Calculations on trigonal HfFe4As4 (space group P-3m1) with r2SCAN+rVV10 yield an atomic volume of 16.3 Å³ per atom.

With r2SCAN+rVV10, we obtain for monoclinic Y2Cu2MgS5 (space group P21/c) an atomic volume of 18.8 Å³ per atom.

Calculations on BeCrN2 (space group R3m) with r2SCAN meta-GGA yield an atomic volume of 7.6 Å³ per atom.

Calculations on cubic In8C (space group Fm-3m) with r2SCAN meta-GGA yield an atomic volume of 24.2 Å³ per atom.

With r2SCAN meta-GGA, we obtain for Cs4NaPbNS3 (space group P21/c) an atomic volume of 36.6 Å³ per atom.

Calculations on CaOs2O6 (space group Pmc21) with r2SCAN meta-GGA yield an atomic volume of 12.0 Å³ per atom.

With r2SCAN+rVV10, we obtain for monoclinic Ag2S2O5 (space group P21/c) an atomic volume of 13.9 Å³ per atom.

With r2SCAN meta-GGA, we obtain for rhombohedral Cu3InO6 (space group R-3m) an atomic volume of 10.5 Å³ per atom.

Calculations on tetragonal Nb3V2Mn7 (space group P4/mmm) with r2SCAN meta-GGA yield an atomic volume of 14.9 Å³ per atom.

With HSE06 hybrid DFT, we obtain for triclinic Cu3VO6 (space group P-1) an atomic volume of 12.3 Å³ per atom.

As measured, GaPO4 (C2221) has a volume of 13.89 Å³/atom (diffraction). With r2SCAN meta-GGA, we obtain for low-cristobalite GaPO4 an atomic volume of 14.0 Å³ per atom.

Calculations on SrBiNbO5 (space group Cm) with r2SCAN meta-GGA yield an atomic volume of 14.3 Å³ per atom.